The neutral radium vacancy (V(Ra)) in RaIn₂P₂ in P6₃/mmc (30 atoms per supercell) was studied in HSEsol (remark: doubtful: the moment doesn't fit the electron count, so bands are partly filled on this k-mesh), where its calculated E_LUMO − E_HOMO equals 0.000 eV, its net spin magnetic moment per cell equals 1.5 μ_B and its largest single-site spin moment (m_max) equals 0.047 μ_B.

Within B3PW91, the neutral cadmium vacancy (V(Cd)) (site 3 of 7) in Cd₇ZnS₅Se₃ in P3m1 (48 atoms per supercell) (remark: doubtful: the moment doesn't fit the electron count, so bands are partly filled on this k-mesh) is found to have a calculated largest Eg near the Fermi energy of 1.135 eV, a calculated E_LUMO − E_HOMO of 0.000 eV, a net spin magnetic moment per cell of 1 μ_B and a largest single-site spin moment (m_max) of 0.121 μ_B.

Within hybrid DFT (HSE06), a (10-10)-oriented Y₃AsS₂ surface in P-3m1 (3.4 Å thin film) (remark: doubtful: the k-points may have missed a band edge, or a crossing of bands) is found to have an electron affinity (EA) of 3.9 eV.

Within DFT (PBEsol), a neutral aluminum antisite on the arsenic site (Al(As)) (site 1 of 8) in ordered Ga₀.₂₅Al₀.₇₅As in Cm (32 atoms per supercell) (remark: doubtful) is found to have a net spin magnetic moment per cell of 0.160 μ_B and a largest single-site spin moment (m_max) of 0.022 μ_B.

Within DFT (LDA), In substituting for Rh in Sr3RhN3 in P63/m (1 in 4) is found to have an electronic DOS in a window of about ±0.4 eV centered on the Fermi energy of 0.624 states/eV per atom.

Within DFT (r2SCAN), a (010)-oriented LaTeO₄F surface in C2/m (7.6 Å thin film) is found to have an ionization potential of 7.7 eV.

Within DFT (PBEsol), Co₂Al₃ in P-3m1 is found to have an electronic DOS in a window of about ±0.4 eV centered on the Fermi energy of 0.740 states/eV per atom.

Within DFT (PBEsol), AgGaSeSO₈ in Cm is found to have a mean atomic volume of 13 Å^3/atom.

ordered Sn₀.₅Ge₃.₅C in I-4m2 was studied in DFT (LDA) (remark: doubtful: it includes the strain energy of another functional's geometry), where its E_form equals 0.6 eV per atom.

A substitutional silver impurity at the manganese site (Ag(Mn)) (next to 4 Al and 4 Mn) in Mn₂CoAl in F-43m (12.5% Ag doping) was studied in DFT (r2SCAN), where its a-axis length equals 5.965 Å, its average bond length at the dopant site (8 nearest neighbors) equals 2.614 Å and its relative change in volume per atom equals 3.008 %.

NbCuTe2 in P21/m was studied in DFT (r2SCAN), where its mean atomic volume equals 23 Å^3/atom.

Within DFT (PBEsol), Sr2Ca3Ir2 in P-1 is found to have an electronic DOS in a window of about ±0.4 eV centered on the Fermi energy of 0.474 states/eV per atom.

Mg7CoGe6O21 in P1 (far pair) was studied in DFT (r2SCAN) (remark: doubtful), where its net spin magnetic moment per cell equals 10 μ_B and its largest single-site spin moment (m_max) equals 3.223 μ_B.

Within GAM, a (100)-oriented Na₃LiWO₅ surface in P-1 (10.4 Å thin film) is found to have an ionization potential of 3.2 eV.

MoIr4Rh2Ga in P4/mmm was studied in vdW-DF-cx (remark: doubtful: it includes the strain energy of another functional's geometry), where its E_mix (ref. MoRh₆Ga and MoIr₆Ga, both P4/mmm) equals -14.30 meV atom⁻¹.

Within DFT (PBEsol), a substitutional carbon impurity at the nitrogen site (C(N)) in Fe₃PtN in R-3m (sublattice concentration 1/7) is found to have a substitutional energy of 1.1 eV.

a (100)-oriented BaIr₂BAs surface in I4mm (9.9 Å thin film) was studied in DFT (r2SCAN), where its work function equals 3.7 eV.

Ti₅NbCo₆ in Immm was studied in DFT (PBEsol), where its electronic DOS in a window of about ±0.4 eV centered on the Fermi energy equals 0.920 states/eV per atom, its Hill shear modulus equals 55.75 GPa, its E_VRH equals 153.1 GPa, its Poisson's ratio from the Hill-averaged bulk and shear moduli equals 0.373, its polycrystalline longitudinal sound velocity equals 6.061 km/s and its transverse wave speed cT in a polycrystalline solid equals 2.730 km/s.

Within DFT (PBEsol), a substitutional cerium impurity at the samarium site (Ce(Sm)) in KSmS₂ in R-3m (sublattice concentration 1/7) is found to have an electronic DOS in a window of about ±0.4 eV centered on the Fermi energy of 1.562 states/eV per atom, a spin polarization near the Fermi level of 95.76 %, a net spin magnetic moment per cell of 31 μ_B and a largest single-site spin moment (m_max) of 5.264 μ_B.

Within DFT (PBEsol), a (11-20)-oriented RbCrSe₂ surface in R-3m (5.7 Å thin film) is found to have a largest single-site spin moment (m_max) of 3.022 μ_B.

A substitutional iron impurity at the germanium site (Fe(Ge)) in chalcopyrite zinc germanium arsenide (sublattice concentration 1/8) was studied in DFT (r2SCAN), where its net spin magnetic moment per cell equals 4 μ_B and its largest single-site spin moment (m_max) equals 3.381 μ_B.

Within DFT (r2SCAN), Ti₂Cu in Fmmm is found to have an a-axis length of 4.133 Å, a b lattice parameter of 4.135 Å, a unit-cell edge length c of 10.70 Å, a crystallographic density Dx of 5.783 g/cm3, an average nearest-neighbor distance of 2.693 Å and an avg. distance from Cu to its 12 NNs of 2.770 Å.

Within DFT (PBEsol), CsUAgSe₃ in Cmcm is found to have a mean atomic volume of 29 Å^3/atom. As measured, CsUAgSe3 (Cmcm) has a volume of 29.85 Å³/atom (153 K, diffraction).

Within DFT (PBEsol), a substitutional silver impurity at the copper site (Ag(Cu)) (site 2 of 2) in BaCu₃O₄ in Cmmm (sublattice concentration 1/12) (remark: doubtful: the moment doesn't fit the electron count, so bands are partly filled on this k-mesh) is found to have an electronic DOS in a window of about ±0.4 eV centered on the Fermi energy of 0.340 states/eV per atom, a spin polarization near the Fermi level of 0.82 %, a net spin magnetic moment per cell of 1.084 μ_B and a largest single-site spin moment (m_max) of 0.269 μ_B.

Within DFT (PBEsol), a substitutional vanadium impurity at the titanium site in LiNbO3-type zinc metatitanate in R3c (sublattice concentration 1/8) is found to have a net spin magnetic moment per cell of 1 μ_B and a largest single-site spin moment (m_max) of 0.759 μ_B.

Within HSEsol, a (10-10)-oriented Ti₆CuGa₂ surface in P-62m (12.6 Å thin film) is found to have a calculated bandgap of 0.0 eV.

Within PET-OMAD-S (machine-learned potential), a (010)-oriented InGaAl₂P₂Sb₂ surface in Cm (4.1 Å thin film) is found to have an E_surf of 0.5 J/m^2.

Within GFN1-xTB (tight binding), B4P3As in I-42m is found to have a hole eff. mass (directional harmonic avg.) of 0.227 mₑ.

Within DFT (PBEsol), a neutral Ga vacancy (next to 2 P and 2 Sb) in Ga3Al4P3Sb4 in Cm (42-atom cell, from the pure elements) (remark: doubtful) is found to have an E_f of 2.4 eV.

A substitutional gold impurity at the beryllium site (Au(Be)) in B3 beryllium selenide (sublattice concentration 1/27) was studied in hybrid DFT (HSE06), where its calculated largest Eg near the Fermi energy equals 2.675 eV, its calculated E_LUMO − E_HOMO equals 0.000 eV and its largest single-site spin moment (m_max) equals 0.183 μ_B. In the lab, undoped BeSe (F-43m) shows a band gap of 4.0 eV.

IrPd₂Zn₅ in I4/mmm was studied in DFT (r2SCAN), where its mean atomic volume equals 14 Å^3/atom.

Within hybrid DFT (HSE06), a substitutional lead impurity at the tin site (Pb(Sn)) (next to 4 Ge) in Sn₂Ge₉Si in Cm (sublattice concentration 1/4) is found to have a substitutional energy of 0.6 eV.